Calculated properties

At the DFT (r2SCAN) level, the (10-10) surface of NaLaTe2 (space group R-3m) (5.3 Å film) shows an electron affinity of 3.8 eV.
At the DFT (PBEsol) level, a (110) slab of C₂TaTi (space group P4/mmm) (10.9 Å thick) shows a mean nearest-neighbor separation of 2.119 Å, a slab thickness between the outermost nuclei of 8.829 Å and a shortest interatomic distance of 2.047 Å.
According to DFT-LDA, PbSSeSn (space group R3m) has a bulk elastic modulus of 62 GPa.
At the DFT (PBEsol) level, a (11-20) slab of wurtzite MgO (space group P6₃mc) (6.6 Å thick) shows a mean nearest-neighbor separation of 1.922 Å, a slab thickness between the outermost nuclei of 4.917 Å and a shortest interatomic distance of 1.902 Å.
At the DFT (PBEsol) level, Mo_Si[0] (site 3 of 5) in GeMoSi₅W₂ (space group I4mm) (calculated in a cell of 36 atoms) shows a mean radial displacement of the defect's first coordination shell (positive outward) of 0.030 Å and a maximum atomic displacement in the host lattice of 0.046 Å.
According to DFT (PBEsol), F_O (site 1 of 2) in O₃ScY (space group R32) (1 out of 18) has a substitution energy of 1.4 eV.
According to hybrid DFT (HSE06), V_Ge[0] (site 5 of 5) in Ge₅Si (space group P6₃mc) (calculated in a cell of 48 atoms) (remark: doubtful: the moment doesn't fit the electron count, so bands are partly filled on this k-mesh) has a theoretical ε(lowest unoccupied) − ε(highest occupied) of 0.000 eV, a net spin magnetisation per cell of 0.995 Bohr magnetons and a largest local magnetic moment (spin contribution) of 0.170 Bohr magnetons.
According to DFT (r2SCAN), Al substituting for Ni in Fe2CoNi2 (space group I4/mmm) (1 in 10) has a DOS within ~0.4 eV of EF of 0.779 states/eV per atom, a spin polarization P close to the Fermi level of -61.28 %, a net spin magnetisation per cell of 40.8 Bohr magnetons and a largest local magnetic moment (spin contribution) of 2.845 Bohr magnetons.
According to DFT-LDA, a sheet of SnSTe (space group P3m1) (2 layers) has a DOS within ~0.2 eV of EF of 0.349 states/eV per atom.
At the PW91 level, tetragonal Si₂W shows a DOS within ~0.2 eV of EF of 0.088 states/eV per atom.
At the PBE0 level, monoclinic O₂Zr shows a theoretical largest energy gap near the Fermi level of 5.974 eV and a theoretical ε(lowest unoccupied) − ε(highest occupied) of 5.974 eV. In the lab, it shows a band gap of 5.5 eV.
At the DFT (PBE) level, N_C (next to 4 Ta) in C₂SiTa (space group P6₃mc) (1 out of 24) shows an a of 3.227 Å, a lattice constant c of 21.91 Å, an average nearest-neighbor distance at the 4-coordinate dopant site of 2.039 Å and a lattice volume change on a per-atom basis of -0.337 %.
At the DFT (PBEsol) level, an ultrathin sheet of Te₂W shows a highest phonon frequency at q = 0 for the cell used in the calculation of 247.5 1/cm.
According to DFT (r2SCAN), V_Ni[0] in Na₂NiO₂ (space group Immm) (calculated in a cell of 35 atoms) has a mean radial displacement of the defect's first coordination shell (positive outward) of 0.285 Å and a maximum atomic displacement in the host lattice of 0.328 Å.
According to PBE+D3(BJ), TiSnS4 (space group P2/m) has an average spacing between neighboring layers of 5.576 Å.
At the r2SCAN+rVV10 level, A15 SnTa₃ (remark: doubtful) shows a DOS within ~0.4 eV of EF of 0.857 states/eV per atom.
According to HSE06@PBE, the (100) surface of Cs2S3 (space group Cmc21) (7.6 Å film) has a theoretical lowest direct band-gap energy E_dir of 2.749 eV.
According to DFT (PBE), Al₅GaN₆ (space group Cm) has an a of 11.49 Å, a lattice parameter b of 3.144 Å and a lattice constant c of 7.433 Å.
At the DFT (PBEsol) level, Zn_Ga (site 2 of 5) in As₆Ga₅In (space group P3m1) (1 out of 20) shows a substitution energy of 0.5 eV.
According to AM05, a (10-10)-cut slab of Ru (approximately 12 Å thick, with Ir on the outermost Ru sites) has a theoretical band gap Eg of 0.0 eV.
At the DFT-LDA level, F_O (next to 1 Al and 2 Nb) in AlNbO₄ (space group Cmmm) (1 out of 16) shows a substitution energy of -0.2 eV.
At the DFT (PBE) level, Al₃As₂InP₂ (space group Fmm2) shows a ΔHf of -0.5 eV per atom.
According to DFT (PBE), a neutral In vacancy (site 4 of 4) in In4AsSb3 (space group R3m) (32-atom cell) has a DOS within ~0.4 eV of EF of 0.296 states/eV per atom.
According to DFT (PBEsol), D022 Al₃Nb has an a of 3.823 Å and a lattice constant c of 8.569 Å. As measured, Al3Nb (I4/mmm) has a = 3.841, c = 8.641 Å.